Simulation summary

ZrMo2O8 (P-3m1); GW (G₀W₀@PBE); calculated band gap: 4.94 eV
Hg₄S₃Te (I4̄2m), Fmm2 ordering; LDA; calculated band gap: 0.00 eV
h-BN (P63/mmc), +1.6% uniaxial strain along [11-20], other dimensions held; HSE06@PBE; calculated band gap: 4.73 eV [experiment: unstrained BN (hexagonal, P63/mmc): band gap 5.8 eV (298 K)]
MgO (P4/mmm); LDA; calculated band gap: 1.73 eV [experiment: MgO (phase not stated): band gap 7.8 eV (bulk value, approximate)]
Ga2SiO5 (Pnnm), +1% biaxial strain in the (010) plane; HSE06@PBE; calculated band gap: 4.85 eV
InLiO (P4/mmm); RPBE; calculated band gap: 0.00 eV
O₄TiZr (C2/m), uniaxial [010] strain of +2.4%; PBEsol; calculated band gap: 3.29 eV [experiment: unstrained O4TiZr (alloy, Pbcn): band gap 3.65 eV (diffuse reflectance at room temperature)]
KO₆Ti₂Y (P4/mmm), at 6 gigapascals; HSEsol; calculated band gap: 3.10 eV
CdS₆Zn₅ (P3m1), under biaxial strain of +3% in the (0001) plane, other dimensions fixed; PBE; calculated band gap: 1.43 eV
zinc-blende GaAs (F-43m), -4.5% uniaxial strain along [111], other dimensions held; revPBE; calculated band gap: 0.25 eV [experiment: unstrained GaAs (zincblende, F-43m): band gap 1.43 eV]
ClGaS₂Zn (P2/m), at 4.5 gigapascals; HSE06; calculated band gap: 1.91 eV
Hf₃O₈Zr (P4̄2m), (001) in-plane biaxial strain of -1%; PW91; calculated band gap: 4.46 eV
Sb₂Te₃ (C2/m); r2SCANh; calculated band gap: 0.68 eV [experiment: Sb2Te3 (R-3m): band gap 0.28 eV]
Au₃Bi₂PS₆ (P3̄m1); HSE06; calculated band gap: 0.00 eV
AlAs₃Ga₂ (P3m1), (0001) in-plane biaxial strain of +1.2%; HSE06@PBE; calculated band gap: 1.25 eV
Cu2Al3 (Immm), +1.6% uniaxial strain along [100]; MS2; calculated band gap: 0.00 eV
beta-quartz O₂Si; r2SCAN; calculated band gap: 6.29 eV [experiment: O2Si (P3221): optical gap 9.65 eV (low-loss EELS onset)]
CHf₂Si (R3̄m); PBE; calculated band gap: 0.00 eV
Ga5Sc3N8 (P3m1), on the lattice of Ga5Al3N8; PBE; calculated band gap: 2.67 eV
CoIn₃ (P4₂/mnm); LDA; calculated band gap: 0.00 eV
La₂NiO₆Sn (P2₁/c), ↑↓↑↓ spin stacking of (001) planes; PBE; calculated band gap: 1.35 eV
Tl2SnCl6 (Fm-3m), +0.8% biaxial strain in the (110) plane; PBE; calculated band gap: 2.45 eV
Ti7NbC4 (R3m), +2.4% biaxial strain in the (10-10) plane, other dimensions held; WC; calculated band gap: 0.00 eV
rhombohedral AlBiO₃; HSE06; calculated band gap: 4.11 eV
MnCoSb2As2 (Pm), at 16 GPa; PBEsol; calculated band gap: 0.00 eV
AlCu₂Rh (P2/m), keeping the NiCu₂Al lattice; revTPSS; calculated band gap: 0.00 eV
AgAsClIn (R3m); AM05; calculated band gap: 0.23 eV
Al₈Fe₄Y (I4/mmm), under biaxial strain of +1.6% in the (001) plane, other dimensions fixed; PBEsol; calculated band gap: 0.00 eV
Cd₃HgTe₄ (Pm), uniaxial [010] strain of +3%; HSE06@PBE; calculated band gap: 0.78 eV [experiment: Cd0.75Hg0.25Te (alloy, F-43m): optical gap 1.03 eV (film, electrodeposited, annealed at 300 C, optical absorption)]
HfSe₂ (Fm3̄m); SCAN; calculated band gap: 0.00 eV [experiment: HfSe2 (1T): band gap 1.1 eV (indirect)]
CMo₃NTa (Cm); r2SCAN; calculated band gap: 0.00 eV
alpha-BH₄Na (F4̄3m); GW (G₀W₀@PBEsol); calculated band gap: 9.15 eV